| formula | symmetry | theory | volume [Å³/atom] | observed |
|---|---|---|---|---|
| IrTeI | F-43m, cubic | r2SCAN+D4 | 30 | - |
| delafossite CuCoO2 | R-3m | r2SCAN meta-GGA | 10 | volume 10.05 Å³/atom (diffraction) |
| layered LiFeO2 | - | HSE06 hybrid DFT | 9 | - |
| Cs3YF6 | R-3, rhombohedral | r2SCAN meta-GGA | 26 | Cs3YF6 (I4/mmm): volume 23.21 Å³/atom (diffraction) |
| MgPSe3 | R-3 | r2SCAN+rVV10 | 24 | volume 23.91 Å³/atom (diffraction) |
| LuO(OH) | Pmn21, orthorhombic | r2SCAN+D4 | 11 | - |
| Na5TlGa4 | I41/a | r2SCAN meta-GGA | 21 | - |
| LiNi2ScO4 | Cmmm, orthorhombic | r2SCAN+U | 9 | - |
| Cr3B2 | P4/mbm, tetragonal | DFT (PBE) | 9 | - |
| FeCoAl | Cmmm, orthorhombic | r2SCAN meta-GGA | 12 | - |
| PaUZn2 | F-43m, cubic | DFT (PBE) | 20 | - |
| PmCd4Zn2 | I4/mmm, tetragonal | r2SCAN meta-GGA | 21 | - |
| ScPtCd2 | Cmcm | r2SCAN meta-GGA | 20 | - |
| Y6FeSb2 | P-62m, hexagonal | DFT (PBE) | 27 | volume 26.85 Å³/atom (diffraction) |
| Sc3OsAl5 | P-62m, hexagonal | r2SCAN meta-GGA | 18 | - |
| EuPdZn | Pnma, orthorhombic | r2SCAN meta-GGA | 21 | - |
| Li3CaMnN3 | R-3 | r2SCAN+rVV10 | 11 | - |
| EuH4B2O2 | P1, triclinic | r2SCAN meta-GGA | 9 | - |
| RbBeF3 | P212121, orthorhombic | r2SCAN meta-GGA | 16 | - |
| VRe5B2 | Amm2, orthorhombic | r2SCAN meta-GGA | 12 | - |
| ZrV2Be2B2 | Cmmm | r2SCAN meta-GGA | 11 | - |
| Pb2BeF6 | C2, monoclinic | DFT (PBE) | 16 | - |
| MnPd3O4 | Cmmm, orthorhombic | HSE06 hybrid DFT | 13 | - |
| PIBr2 | Pnma, orthorhombic | r2SCAN+D4 | 35 | - |
| half-Heusler ZrRhBi | - | r2SCAN+rVV10 | 22 | - |
| hcp Re | P63/mmc, hexagonal | DFT (PBE) | 15 | volume 14.71 Å³/atom (diffraction) |
| Cm3Pd2Ga5Al4 | C2/m, monoclinic | r2SCAN meta-GGA | 19 | - |
| LiCr5Se8 | R3m, rhombohedral | r2SCAN meta-GGA | 21 | - |
| ScWO4 | P21/c, monoclinic | r2SCAN+U | 12 | - |
| MnPd2F6 | Pbca | r2SCAN+U | 12 | - |
| Cs2CoFeO6 | Pm, monoclinic | r2SCAN+U | 20 | - |
| ZnBe2MoN4 | Pc, monoclinic | r2SCAN+rVV10 | 10 | - |